First-principles data

According to PET-MAD-S 1.6 (machine-learned potential), Ni₆BSi₂ (No. 189) (-1.6% [0001] uniaxial strain) has an average volume per atom of 10.0 A^3/atom. As measured, unstrained Ni6BSi2 (P-62m) has a volume of 10.38 Å³/atom (diffraction).
According to r2SCAN meta-GGA, TiMoN₂ (titanium molybdenum nitride) (No. 187) has an average volume per atom of 9.7 A^3/atom.
At the PET-MAD-S 1.6 (machine-learned potential) level, GaBP₂ (No. 160) (remark: without LO-TO splitting) shows a top zone-centre optical mode of 756 cm-1.
At the WC+SOC level, CuPdSn (I4/mmm) shows a density of states N(E) averaged over approximately EF ± 0.2 eV of 0.374 states/eV per atom.
At the DFT (PBEsol) level, Ga2AlN3 (P3m1) (-0.75% biaxial strain in the (0001) plane) shows a calculated VBM–CBM gap of 2.37 eV. Measurements on Ga2AlN3 (alloy, P63mc) find a band gap of 4.09 eV (film, photoluminescence peak).
According to PET-OMat-S (machine-learned potential), ZrTiN₂ (zirconium titanium nitride) (No. 123) has an average volume per atom of 11.0 A^3/atom.
According to WC, Bi2SbS3 (P-3m1) (at 1 GPa) (remark: doubtful) has a total DOS at the Fermi energy of 0.508 states/eV per atom.
According to DFT (PBE), HfZrO4 (Pc) (+1.5% biaxial strain in the (010) plane) has a directional harmonic mean hole mass ⟨1/mh*⟩⁻¹ of 1.855 m_0, a strain energy of 6.628 meV atom⁻¹ and a half-trace of the in-plane stress tensor (compression negative) of 6.402 GPa.
At the revPBE level, CsTiICl₂ (No. 123) (-0.75% [100] uniaxial strain) shows an average volume per atom of 33.5 A^3/atom.
According to PET-OMat-S (machine-learned potential), TaCrP₈ (tantalum chromium phosphide) (No. 5) has a bulk modulus of 115 GPa.
According to r2SCAN meta-GGA, AlBAs2 (R3m) has an average volume per atom of 18.3 A^3/atom.
According to PBE+D3(BJ), wurtzite indium phosphide (No. 186) (under biaxial strain of -2% in the (0001) plane) has a lowest zone-centre optic mode frequency (negative when imaginary) of 46.21 cm-1.